First-principles data

In the lab, Ta (P-421m) shows a volume of 18.41 Å³/atom (diffraction). Calculations on hcp Ta (P63/mmc) with PBEsol yield an atomic volume of 18.2 Å3/atom.

With PET-MAD-S 1.6 (machine-learned potential), we obtain for Zr6NiZn (Pm-3) an atomic volume of 20.2 Å3/atom.

With r²SCAN, we obtain for TiMoCN (R3m) a mass per unit volume of 7.024 g/cm3, a mean distance to the closest neighbouring atom of 2.124 angstrom, a lattice parameter a of 3.035 angstrom, a cell parameter along the c axis of 15.10 angstrom and a mean distance d_avg of the 6 nearest atoms from the Mo site of 2.187 angstrom.

In experiments on unstrained Ga0.5In0.5P (phase not stated), the band gap is 1.8 eV. With LDA, we obtain for CuAu-ordered Ga0.5In0.5P ((001) in-plane biaxial strain of +0.8%) a calculated electronic band gap of 0.89 eV.

With PBEsol, we obtain for Ga2AlBN4 (Pm) ((001) in-plane biaxial strain of -2%) an elastic strain energy of 11.62 meV per atom and an average in-plane stress (tensile positive) of -9.740 GPa.

Calculations on ordered Sn0.5Ge0.5C7 (P-4m2) ((001) in-plane biaxial strain of -1%) with r²SCAN yield an atomic volume of 7.5 Å3/atom.

Calculations on Hg2Cd2SeSTe2 (Pmm2) with LDA yield an atomic volume of 29.6 Å3/atom.

Calculations on a 2D sheet of Ti2Pt2S4Te3Se with PBEsol yield a mean distance to the closest neighbouring atom of 2.435 angstrom, a thickness between the outermost atoms of 3.681 angstrom, a lattice parameter a of 6.985 angstrom, a lattice parameter b of 11.90 angstrom and a mean distance d_avg of the 6 nearest atoms from the Ti site of 2.599 angstrom.

Calculations on ordered Mg0.5Zn0.5O (R-3m) with rigid-ion Morse (force field) yield a G_VRH of 106.7 GPa, a VRH Young's modulus of 267.1 GPa and a structural energy difference relative to the Cm form of -94.79 meV per atom.

With PBE+D3(BJ), we obtain for HfZrVTe6 (P3m1) (under uniaxial strain of +1.5% in the [1-100] direction) a lattice parameter a of 3.828 angstrom, a cell parameter along the c axis of 19.21 angstrom, a mass per unit volume of 7.471 g/cm3, a mean distance to the closest neighbouring atom of 2.814 angstrom, a minimum first-shell coordination distance d_min of Hf of 2.855 angstrom and a longest Hf–neighbour distance in the first coordination sphere of 2.867 angstrom.

Calculations on PbC6 (P6/mmm) with PBE yield an enthalpy of formation of 0.09 eV/atom.

With PBEsol, we obtain for GeSc2Se2Te2 (I-4m2) (at 4 GPa) a lattice parameter a of 5.482 angstrom, a cell parameter along the c axis of 11.17 angstrom, a mass per unit volume of 5.698 g/cm3, a mean distance to the closest neighbouring atom of 2.730 angstrom, a minimum first-shell coordination distance d_min of Sc of 2.716 angstrom and a longest Sc–neighbour distance in the first coordination sphere of 2.769 angstrom.

Calculations on SnGe2SiO8 (Cmm2) with PET-MAD-S 1.6 (machine-learned potential) yield a G_VRH of 142.3 GPa and a VRH Young's modulus of 357.2 GPa.

With WC, we obtain for wurtzite LiF (P63mc) ((11-20) in-plane biaxial strain of -1%) an elastic strain energy of 0.486 meV per atom and an average in-plane stress (tensile positive) of -0.569 GPa.

With LDA, we obtain for ordered MoS1.5Se0.5 (P21/m) (remark: doubtful: it includes the strain energy of another functional's geometry) an enthalpy of formation of -0.99 eV/atom.

Calculations on Si2GeO6 (C222) with r²SCAN yield a lattice parameter a of 5.119 angstrom, a lattice parameter b of 9.024 angstrom, a cell parameter along the c axis of 5.658 angstrom, a mass per unit volume of 2.856 g/cm3 and a mean distance to the closest neighbouring atom of 1.623 angstrom.